DFT results

According to LAK, AlB2-type NbB2 [P6/mmm] (at 4 GPa) has a cell volume per atom of 9.3 Å³/atom. At the GGA-PBEsol level, Al$_3$Cu [Pm$\bar{3}$m] shows a cell volume per atom of 14.8 Å³/atom. At the GGA-PBE level, LiTiO$_2$ [I4$_1$/amd] shows a cell volume per atom of 8.9 Å³/atom. At the PET-OMAD-S (machine-learned potential) level, calcite calcium carbonate (+3% [0001] uniaxial strain) shows a cell volume per atom of 12.3 Å³/atom. Experimentally, unstrained CaCO3 (R-3c) has a volume of 12.24 Å³/atom (diffraction). According to r²SCAN, fluorite-type AuGa$_2$ (-1.5% [001] uniaxial strain) has a cell volume per atom of 18.9 Å³/atom. In experiments on unstrained AuGa2 (Fm-3m), the volume is 18.57 Å³/atom (diffraction). At the PET-OMAD-S+D3(BJ) (machine-learned potential) level, MgCdS2 [P3m1] shows a cell volume per atom of 23.0 Å³/atom. According to GGA-PBE, Be [P63/mmc] has a cell volume per atom of 7.9 Å³/atom. Measurements on it find a volume of 8.11 Å³/atom (diffraction). According to MACE-MPA-0 (machine-learned potential), Heusler ScNi2Sn [Fm-3m] has a cell volume per atom of 15.3 Å³/atom. Experimentally, it has a volume of 15.10 Å³/atom (diffraction). According to GGA-PBEsol, LaPd2Pb [P4/mmm] has a cell volume per atom of 21.5 Å³/atom. According to r²SCAN, MoP [P-6m2] (at 4 GPa) has a cell volume per atom of 14.2 Å³/atom. Experiment gives MoP (P-6m2) at ambient pressure a volume of 14.35 Å³/atom (diffraction). According to AM05, GaBPSb [P3m1] (-1.5% [0001] uniaxial strain) has a cell volume per atom of 19.1 Å³/atom. At the PET-OMAD-S (machine-learned potential) level, TiPtSi [F$\bar{4}$3m] shows a cell volume per atom of 16.6 Å³/atom. At the r²SCAN level, Zr$_3$CN$_2$ [I4/mmm] shows a cell volume per atom of 12.4 Å³/atom. At the PET-OMAD-S (machine-learned potential) level, HfAg$_2$In [Fm$\bar{3}$m] shows a cell volume per atom of 18.6 Å³/atom. At the GGA-PBE level, 211 MAX phase Ti$_2$AlC (+1.5% biaxial strain parallel to (0001)) shows a cell volume per atom of 14.3 Å³/atom. According to GGA-PBEsol, magnesium bismuthide [C2/m] has a cell volume per atom of 27.5 Å³/atom. According to GGA-PBEsol, hcp Zn [P63/mmc] has a cell volume per atom of 13.9 Å³/atom. Measurements on it find a volume of 15.21 Å³/atom (diffraction). At the GFN1-xTB (tight binding) level, ordered AlP$_{0.5}$As$_{0.5}$ [P$\bar{4}$m2] shows a cell volume per atom of 21.4 Å³/atom. According to optB86b-vdW, A15 V$_3$Sn has a cell volume per atom of 14.9 Å³/atom. In experiments on it, the volume is 15.44 Å³/atom (diffraction). According to GGA-PBEsol, YScCu$_2$ [Fm$\bar{3}$m] has a cell volume per atom of 18.4 Å³/atom. According to PET-OMat-S (machine-learned potential), Al$_6$P$_5$N [P31m] has a cell volume per atom of 18.7 Å³/atom. According to LAK, alpha-MgH2 [P42/mnm] (at 7.5 GPa) has a cell volume per atom of 8.9 Å³/atom. Measurements on MgH2 (P42/mnm) at ambient pressure find a volume of 10.27 Å³/atom (diffraction). According to PET-MAD-S 1.6 (machine-learned potential), Ti$_2$AlN [P6$_3$/mmc] has a cell volume per atom of 13.2 Å³/atom. At the GGA-PBEsol level, Ca2N [R-3m] shows a cell volume per atom of 23.2 Å³/atom. Measurements on it find a volume of 24.02 Å³/atom (298 K, diffraction).